Within PBEsol+D3(BJ), monoclinic Li₄Sb₃Br₃ [Cm] is found to have a mean atomic volume of 25.1 Å3/atom.
Within PBE+U, Eu3Rh4Si16 [I4/mmm] is found to have a theoretical k-mesh bandgap (can be wider than the actual bandgap, values under 0.1 eV given as 0) of 0.00 eV.
monoclinic ordered MgCdPBr₀.₅Cl₀.₅ [C2] was studied in PET-OMAD-S (machine-learned potential), where its mean atomic volume equals 27.2 Å3/atom.
wurtzite InP [P63mc] (+2% uniaxial strain along [0001], other dimensions held) was studied in r2SCAN, where its lowest zone-center optical phonon frequency (negative if imaginary) equals 56.28 1/cm.
In experiments on In2Si2O7 (C2/m) at ambient pressure, the volume is 11.89 Å³/atom (300 K, diffraction). monoclinic In₂Si₂O₇ [C2/m] (pressure: 5 GPa) was studied in PET-MAD-S 1.6 (machine-learned potential), where its mean atomic volume equals 11.6 Å3/atom.
trigonal Bi₅SbTe₆ [P3m1] was studied in SevenNet-0+D3(BJ) (machine-learned potential), where its mean atomic volume equals 33.2 Å3/atom.
Within HSEsol, yavapaiite-type BaGeP₂O₈ is found to have a theoretical electronic band gap of 6.36 eV.
monoclinic GeSi₂O₆ [C2] (under uniaxial strain of +1.2% in the [001] direction) was studied in LDA (remark: doubtful), where its hole effective mass (harmonic mean over directions) equals 3.443 m₀.
orthorhombic Cd₃Pb₅O₈ [Imm2] was studied in PBEsol, where its theoretical lowest direct band-gap energy E_dir equals 1.425 eV.
As measured, YCo5 (P6/mmm) has a saturation moment per atom of 1.333 μB (4 K, saturation magnetisation). YCo5 [P6/mmm] was studied in WC, where its magnetic moment per atom equals 1.15 μB/atom.
Within SevenNet-l3i5+D3(BJ) (machine-learned potential), tetragonal AgSbO₂ [P4mm] is found to have a mean atomic volume of 14.1 Å3/atom.
In2Ga4PAs5 [Pm] (+2.4% biaxial strain in the (001) plane) was studied in PBE (remark: doubtful: the gap is so narrow that the bands may be crossed or inverted), where its theoretical lowest direct band-gap energy E_dir equals 0.117 eV.
Within PET-OMAD-S (machine-learned potential), rhombohedral ordered InAs₀.₂Sb₀.₈ [R3m] is found to have a bulk elastic modulus of 43 GPa.
orthorhombic W₂Nb₃ [Fmmm] was studied in r²SCAN+rVV10, where its density of electronic states g(E) within roughly 0.2 eV on either side of the Fermi level equals 0.818 states/eV per atom.
cubic AlBiO₃ (pressure: 2.5 GPa) was studied in r2SCAN (remark: doubtful), where its hole effective mass (harmonic mean over directions) equals 1.200 m₀.
Within HSE03, orthorhombic Sc₄YN₅ [Immm] is found to have a theoretical lowest direct band-gap energy E_dir of 1.302 eV.
Within LDA, tetragonal CuSe [P4/nmm] (under uniaxial strain of -0.8% in the [110] direction) is found to have a density of electronic states g(E) within roughly 0.2 eV on either side of the Fermi level of 0.667 states/eV per atom and an average Fermi velocity of 4.796 10⁵ m/s.
Within LDA, trigonal ScSnGeSbSe₅ [P3m1] (biaxially strained by +2% in the (0001) plane, cell otherwise fixed) (remark: doubtful: it includes the strain energy of another functional's geometry) is found to have a strain energy of 36.05 meV atom⁻¹.
hexagonal Ca₃MnAl₂Si₃ [P6₃/mmc] was studied in PBE, where its lattice parameter along the a axis equals 4.181 Å and its c lattice constant equals 26.45 Å.
Within PBEsol, orthorhombic MoAg [Cmmm] (remark: doubtful: it includes the strain energy of another functional's geometry) is found to have a ΔEf of 0.49 eV atom⁻¹.
RuRhAl2 [Pm] was studied in r2SCAN, where its lattice parameter along the a axis equals 5.156 Å, its unit-cell edge length b equals 4.210 Å, its c lattice constant equals 7.291 Å, its crystallographic density Dx equals 8.121 g cm⁻³, its ⟨dNN⟩ equals 2.563 Å and its conventional unit cell angle β equals 90.01 degrees.
Within PBE, tetragonal K₂SnI₆ [P4/mnc] is found to have a theoretical lowest direct band-gap energy E_dir of 0.664 eV.
Within PBEsol, alpha-quartz SiO₂ (under uniaxial strain of +0.75% in the [0001] direction) is found to have an average Poisson strain of -0.064 %.
As measured, unstrained SiC (6H, P63mc) has a band gap of 2.9 eV. Within GW (G0W0@PBE), trigonal SiC [P3m1] (under biaxial strain of +3% in the (101̄0) plane) is found to have a theoretical electronic band gap of 2.18 eV.